DFT results

ScAgS₂ in R3m was studied in r²SCAN+rVV10, where its volume equals 20.6 Å³/atom. Within r²SCAN+rVV10, GaZn₂AgTe₄ in P4̄2m is found to have a largest principal effective mass of holes of 0.51 mₑ, an energy separation between the highest and second-highest valence bands at the VBM k-point of 0.11 eV, a smallest splitting between the lowest and next conduction bands near the conduction band minimum of 1.18 eV, a closest approach in energy of the top valence band to the next lower band around the VBM of 0.03 eV, a magnitude of the exchange splitting of the conduction band edge of 0.00 eV and a magnitude of the exchange splitting of the valence band edge of 0.00 eV. Within a learned potential, harmonic, on a structure that the potential relaxed and DFT didn't, LaZnGeO in P4/nmm is found to have a minimum optical mode frequency at Γ from a machine-learning force field (MLFF, imaginary modes negative) of 65 cm⁻¹, a ML-potential frequency of the top Gamma-point phonon excluding the LO shift of 459 cm⁻¹, a lowest cell-doubling zone-boundary phonon frequency (MLIP, imaginary modes shown as negative) of 38 cm⁻¹ and a maximum phonon frequency (machine-learning potential) of 535 cm⁻¹. Ni₂Po₂Cl in P3m1 was studied in r2SCAN, where its volume equals 23.7 Å³/atom. Within Boltzmann equation in PET-OMat, on a structure that the potential relaxed and DFT didn't, Sr₃CoC₃N₃ in P6₃/m (temperature: 300) is found to have a coherence (tunnelling) conductivity normalised to total κ_L at 300 K (BTE, MLIP force constants) of 21 %, a MLIP-BTE ratio of four-phonon to total scattering for heat-conducting modes at T = 300 K of 34 % and a thermal-conductivity-weighted median phonon mean free path at 300 K from the BTE with a machine-learning interatomic potential of 9.7 nm. ZnCuTeI in I2₁2₁2₁ was studied in HSE06, where its volume equals 29.1 Å³/atom. Within r²SCAN+rVV10, PdNaN in P4/mmm is found to have a formation enthalpy of 0.17 eV per atom. Within PBEsol, GaNi₄La in P6̄m2 is found to have a ρ(300 K) of 26.2 uOhm cm. β2-ThNa₂F₆ was studied in r2SCAN, where its hydrostatic piezoelectric strain constant equals 0.0 pC/N, its highest piezoelectric charge constant in shear equals 10.7 pC/N and its k²_max (thickness-shear mode) equals 3.5 %. ScSr₃SbSe₃ in P4/mmm was studied in r²SCAN+rVV10 with independent particles and HSE06's gap, where its IPA optical dielectric constant equals 9.93, its difference in optical absorption threshold between polarizations equals 1.36 eV, its theoretical maximum solar cell efficiency for a film 500 nm thick equals 15.2 % and its α(589 nm) equals 15.16 per μm. Al₂OsTc in Fm3̄m was studied in r2SCAN, where its crystallographic density D_x equals 10.39 g/cm³, its decomposition energy (negative if stable) equals 163 meV/atom, its cohesive energy per atom equals 5.76 eV per atom and its D(E_F) equals 0.76 per eV per atom. δ′-NbN in P63/mmc was studied in r2SCAN, where its volume equals 10.7 Å³/atom. In the lab, it shows a volume of 10.55 Å³/atom (diffraction). Within r2SCAN, Ta2NbN3S3 in Pmmn is found to have a calculated E_g of 0.83 eV. Within r²SCAN+rVV10, Ca₆CBi₂O in Fm3̄m is found to have a calculated smallest direct gap of 0.77 eV. bromellite (BeO) was studied in r2SCAN, where its high-frequency dielectric constant ε_∞ equals 2.95, its lowest zone-center optical phonon frequency equals 340 cm⁻¹, its maximum zone-center phonon frequency with LO-TO splitting equals 1112 cm⁻¹ and its average frequency of the IR-active modes equals 720 cm⁻¹. Measurements on it find an electronic permittivity of 2.95 (wurtzite). CuSc₂CaC₄ in Immm was studied in PBE, where its volume equals 12.6 Å³/atom. GaTc₆Ta in I4/mmm was studied in r2SCAN, where its magnetic moment equals 0.00 μB/atom. Within r²SCAN+rVV10, Rh₂SrBP in I4mm is found to have a formation enthalpy of -0.84 eV per atom. Within r²SCAN+rVV10, SrBaNH in R3m is found to have a calculated E_g of 1.87 eV. Tl₃SrLi₂ in P6/mmm was studied in r2SCAN, where its volume equals 25.9 Å³/atom. Within r2SCAN, TlAuRa₂ in Pmma is found to have a crystallographic density D_x of 8.85 g/cm³, a cohesive energy per atom of 2.65 eV per atom and a D(E_F) of 0.607 per eV per atom. Within HSE06, Bi₂Mg₂Ca in P3̄m1 is found to have a calculated E_g of 1.12 eV. Within r2SCAN, MoTi₂B₄ in Imm2 is found to have a volume of 9.5 Å³/atom. Within DD-r²SCANH with spin-orbit coupling, Ta₂O₅ in I4₁/amd is found to have a minimum direct energy gap less the fundamental gap with the dielectric-dependent hybrid DD-r²SCANH of 0.46 eV.